Computed values

According to revTPSS, BaTiO3 (Amm2) (+3% shear strain between [010] and [100]) (remark: doubtful) has a hole mass (harmonic mean over directions) of 1.168 m_e, an energy relative to the unstrained cell of 4.338 meV/atom and a shear stress of 3.712 GPa. According to r²SCAN, CuNpAsO (P4/nmm) has a formation energy of -1.81 eV per atom. According to HSE, Ru₅AgCo₄ (P4/mmm) (on the lattice of Co4AgAl5) has a magnetic moment of 1.88 μB per atom. According to MACE-MPA-0 (machine-learned potential), La2MgN3 (Immm) has a volume of 16.2 Å³ per atom. According to PET-OMat-S (machine-learned potential), Cu₂Pt₃Co₂ (R3m) has a volume of 13.5 Å³ per atom. According to MS1, PuSn (Fm-3m) (remark: not the ground state) has a formation energy of -0.04 eV per atom. According to CAM-B3LYP, Hg₂Cd₄SeSTe₄ (C222) (-0.5% biaxial strain in the (001) plane) has a computed smallest direct gap of 3.145 eV. At the GGA-PBEsol level, GeMo₂C₂Sn (I4̄m2) shows a formation energy of 0.87 eV per atom. At the GGA-PBEsol level, Pt₆ZrY (P4/mmm) shows a bulk modulus of 220 GPa. According to GGA-PBEsol, RuH3 (Pm-3m) (on the lattice of FeH3) has a density of states within about 0.2 eV of the Fermi level of 0.235 states/eV per atom, a mean Fermi velocity of 7.959 10⁵ m/s, a shear modulus (Hill average) of 196.0 GPa, a Young's modulus (Hill average) of 528.8 GPa, an elastic constant C11 of 1117 GPa and an elastic constant C12 of 315.8 GPa. At the GGA-PBEsol level, TaNi3 (P21/m) shows a density of states within about 0.4 eV of the Fermi level of 0.511 states/eV per atom. At the HSE level, NiFe₂Mn₃ (P3m1) shows a magnetic moment of 3.23 μB per atom. At the r²SCAN level, Pb₂Al₃MnY₃ (P6̄2m) shows a magnetic moment of 0.32 μB per atom. At the GGA-PBEsol level, Sn₂Rh (Cmce) (+2% uniaxial strain along [100]) shows a volume of 20.4 Å³ per atom. As measured, unstrained Sn2Rh (I4/mcm) has a volume of 19.25 Å³/atom (diffraction). According to EAM (force field), Ni2Cu4Al9 (P-3m1) (at 20 GPa) has a volume of 13.3 Å³ per atom. According to r²SCAN+D3(BJ), C₁₄H₂₂CuN₄ (P1̄) (at 1 GPa) has a volume of 7.6 Å³ per atom. Measurements on C14H22CuN4 (P-1) at ambient pressure find a volume of 8.91 Å³/atom (173 K, diffraction). At the AM05 level, Sn₂Ir₂Mg (P4/nmm) shows a volume of 20.0 Å³ per atom. At the SCAN level, PbCaBa (P4/nmm) shows a formation energy of -0.77 eV per atom. At the PET-OMat-S (machine-learned potential) level, NbPt2 (Fd-3m) shows a shear modulus (Hill average) of 102.2 GPa, a Young's modulus (Hill average) of 267.6 GPa, an elastic constant C11 of 326.2 GPa, an elastic constant C12 of 187.6 GPa, an elastic constant C44 of 132.6 GPa and a Poisson's ratio (Hill average) of 0.309. According to revTPSS, Zr₃NO (R3̄) has a density of states within about 0.2 eV of the Fermi level of 0.491 states/eV per atom. At the GGA-PBEsol level, Pd3Ag2 (P4/mmm) (+1% biaxial strain in the (001) plane) shows a volume of 15.4 Å³ per atom. According to WC, Ru₃Ti₅ (Im3̄m) has a density of states within about 0.2 eV of the Fermi level of 1.119 states/eV per atom, a largest spin moment on one atom of 0.000 μB and a spin polarisation near the Fermi level of -3.93 %. According to GGA-PBEsol, Al₄Ga₂CdLa (P4/mmm) has a formation energy of -0.21 eV per atom. According to r²SCAN, Al₄PtCo₂ (Imm2) has a bulk modulus of 158 GPa.